First-principles data

Within LAK, an ultrathin sheet of GeS is found to have a calculated energy band gap of 3.00 eV.

In the lab, unstrained La2S3 (γ, Th3P4-defect structure, I-43d) shows an optical gap of 2.8 eV. α-La2S3 (under biaxial strain of +0.5% in the (001) plane) was studied in HSE03, where its calculated lowest direct bandgap equals 1.402 eV.

Experiment gives BAs (zincblende, F-43m) a density of 5.22 g/cm³ (300 K). Within rev-vdW-DF2, BAs in P6_3/mmc, no. 194 is found to have a density of 3.879 g cm⁻³, a ⟨d_NN⟩ of 1.948 Å, a unit-cell parameter a of 3.373 Å and a ⟨d⟩ from the As site to its 3 NNs of 1.948 Å.

Ge3Si11 in Imm2 was studied in PBEsol, where its electron effective mass m* equals 0.28 m_e.

An ultrathin sheet of ordered GeSTe0.5Se0.5 was studied in PBE (remark: doubtful), where its work function Φ equals 4.92 eV.

Within r2SCAN, cubic Laves phase LaAl2 in Fd-3m, no. 227 is found to have an average volume per atom of 22.3 Å³/atom.

As measured, AlN (F-43m) has a smallest direct gap of 5.93 eV (film, spectroscopic ellipsometry). cubic AlN in F-43m, no. 216 (under biaxial strain of -2% in the (111) plane) was studied in PBE0, where its calculated lowest direct bandgap equals 6.252 eV.

Within PBE, CuZnS2 in P-4m2, no. 115 (under biaxial strain of +1% in the (110) plane) is found to have a DOS within ~0.2 eV of E_F of 0.666 states/eV per atom, an average Fermi velocity of 3.219 10⁵ m/s, a strain energy of 0.627 meV atom⁻¹ and a mean in-plane normal stress in the tension-positive convention of 0.645 GPa.

Within revPBE, orthorhombic CsCaI3 in Pnma, no. 62 is found to have an electron effective mass m* of 0.79 m_e.

In experiments on unstrained VN (NaCl type, Fm-3m), the band gap is 0 eV (a metal, no gap). Within r2SCAN, rock salt VN in Fm-3m, no. 225 (keeping the TiN lattice) is found to have a calculated energy band gap of 0.00 eV.

Experiment gives unstrained WO3 (P21/c) a volume of 13.22 Å³/atom (diffraction). Within PET-OMat-S (machine-learned potential), cubic WO3 (under biaxial strain of +0.5% in the (001) plane) is found to have an average volume per atom of 14.5 Å³/atom.

Measurements on CoSO4 (Pnma) find a volume of 11.45 Å³/atom (diffraction). CoSO4 in Cmcm, no. 63 was studied in PBE, where its average volume per atom equals 11.6 Å³/atom.

ordered In0.25Ga0.5Al0.25Se in P3m1, no. 156 (under biaxial strain of +1% in the (0001) plane) was studied in PET-MAD-S 1.6+D3(BJ) (machine-learned potential), where its strain energy equals 1.741 meV atom⁻¹ and its mean in-plane normal stress in the tension-positive convention equals 1.075 GPa.

Within MACE-MPA-0 (machine-learned potential), HfTi2Nb2N5 in R3m is found to have an elastic tensor component C44 of 166.8 GPa, a Hill-averaged Poisson ratio of 0.310, a longitudinal wave velocity of the polycrystalline aggregate of 7.312 km s⁻¹, a shear sound speed (polycrystalline) of 3.840 km s⁻¹ and an elastic Debye temperature θ_D of 583.0 K.

Within r2SCAN, Ti2ZrMoC4 in C2/m, no. 12 is found to have a formation enthalpy of -0.78 eV/atom.

RuCoPtRh in P4mm, no. 99 was studied in SevenNet-0 (machine-learned potential), where its bulk modulus equals 149 GPa.

Within PET-OMat-S (machine-learned potential), SnGe2Se3 in C2/m (at 1.5 GPa) is found to have an average volume per atom of 23.7 Å³/atom.

Within MACE-MPA-0 (machine-learned potential), ordered Ge0.5Sn0.5O in P4mm, no. 99 (remark: doubtful: it includes the strain energy of another functional's geometry) is found to have a formation enthalpy of -1.24 eV/atom.

When InP (F-43m) is measured, the volume is 25.27 Å³/atom (diffraction). Within r2SCAN, zinc-blende InP in F-43m is found to have an average volume per atom of 25.7 Å³/atom.

TaW2MoS8 in P3m1, no. 156 (-1.5% uniaxial strain parallel to [1-100]) was studied in GFN1-xTB (tight binding) (remark: doubtful: it relaxed to a cell whose proportions differ from the given one's by over 8%), where its DOS within ~0.4 eV of E_F equals 0.243 states/eV per atom, its strain energy equals 2.011 meV atom⁻¹ and its σ (uniaxial, tension positive) equals -2.580 GPa.

Within WC, W2Mo2S7Se in Pm (-3% uniaxial strain along [010], other dimensions held) is found to have a calculated energy band gap of 0.77 eV.

Within LDA, LuGa2AlS6 in R3, no. 146 is found to have an electron effective mass m* of 0.37 m_e.

Within PBEsol+D3(BJ), LiBiSCl2 in Cmcm, no. 63 is found to have an electron effective mass m* of 0.37 m_e.

Within PBE, ordered Mg0.5Zn0.5Se in R-3m, no. 166 (uniaxial strain ∥ [0001]: +2%, transverse dimensions constant) is found to have a strain energy of 2.854 meV atom⁻¹ and a σ (uniaxial, tension positive) of 2.359 GPa.

Within PBEsol, Sn5SiGe6 in P3m1, no. 156 (under biaxial strain of -2% in the (11-20) plane) is found to have a strain perpendicular to the (11-20) plane of 1.421 %.

Within PBEsol, α-LiAlO2 in R-3m (+0.75% biaxial strain in the (0001) plane) is found to have a hole conductivity effective mass (directional harmonic mean) of 1.742 m_e, a strain energy of 1.178 meV atom⁻¹ and a mean in-plane normal stress in the tension-positive convention of 3.597 GPa.

Within MACE-MPA-0 (machine-learned potential), Li2Y in Fd-3m is found to have a G_VRH of 6.88 GPa, a VRH Young's modulus of 17.93 GPa, an elastic tensor component C11 of 21.71 GPa, an elastic tensor component C12 of 11.89 GPa, an elastic tensor component C44 of 8.63 GPa and a Hill-averaged Poisson ratio of 0.303.

InLiO in P4/mmm, no. 123 was studied in PET-MAD-S 1.6 (machine-learned potential), where its average volume per atom equals 13.2 Å³/atom.

ordered In0.25Ga0.25Al0.5N in P3m1, no. 156 was studied in PET-OMAD-S (machine-learned potential), where its formation enthalpy equals -0.83 eV/atom.

Within WC, argutite (GeO2) (uniaxial strain ∥ [100]: +1.6%, transverse dimensions constant) is found to have a wavenumber of the lowest-lying optical phonon at the Brillouin zone centre (negative if imaginary) of 117.4 cm⁻¹.

ordered K0.5Li0.5NbO3 in R3, no. 146 was studied in HSE06@PBE, where its calculated energy band gap equals 4.57 eV.

body-centered cubic Mg was studied in PET-OMAD-S (machine-learned potential), where its elastic tensor component C11 equals 33.19 GPa, its elastic tensor component C12 equals 34.88 GPa and its elastic tensor component C44 equals 31.58 GPa.